## Al1 Sb2 Sr6 in P-62m, (10-10) slab, 22.4 Å thick film
PBEsol results
surface energy per unit area: 0.44 J m⁻²

## Cd9Hg6Te2Se13 in Cm, far pair
HSEsol results
computed max. energy gap near E$_{F}$: 0.610 eV
computed electronic gap between occupied and empty levels: 0.610 eV

## Pb6 S2 Se3 Te1 in Cm
r2SCAN results
ΔE$_{f}$: -0.64 eV/atom

## Cu2 Ir7 La3 in C2/m, neutral Ir vacancy defect (7-fold site), calculated in a cell of 36 atoms
optPBE-vdW results
mean density of states in a window of roughly ±0.4 eV centred on E$_{F}$: 0.674 states/eV per atom

## Ni1 Pt1 Ru2 in R3m
PBEsol results
remark: without LO-TO splitting
highest phonon wavenumber at q = 0 (without LO–TO splitting): 265 cm-1

## Ca4 In2 O1 in I4$_{1}$/amd, (001) slab, 13.7 Å thick film
r2SCAN+D3(BJ) results
surface energy per unit area: 0.94 J m⁻²

## TiCr2 in Fd-3m, Ca substituting for Cr, 1 in 16
HSE06 results
substitution energy: 5.28 eV

## Al4 Ir2 La1 Pd1 in R-3m, (10-10) slab, 6.1 Å thick film
HSE06 results
remark: doubtful: it includes the strain energy of another functional's geometry
surface energy per unit area: 1.66 J m⁻²

## C2 Ge3 Si3 in Pm
r2SCAN results
atomic volume: 16.2 Å3/atom

## Ga3 In3 P2 Sb4 in Cm, Si on the In site (site 3 of 3), 1 of 9 replaced
HISS results
mean density of states in a window of roughly ±0.4 eV centred on E$_{F}$: 0.104 states/eV per atom

## Cl2 Cs2 I2 Sn1 in I4/mmm, (100) slab, 8.3 Å thick film
PBEsol results
computed direct band gap: 1.907 eV
experiment: bulk Cl2 Cs2 I2 Sn1 (I4/mmm): optical gap 2.62 eV

## Ca2 Pd1 Pt1 in Fm-3m
PBEsol results
mean density of states in a window of roughly ±0.4 eV centred on E$_{F}$: 0.274 states/eV per atom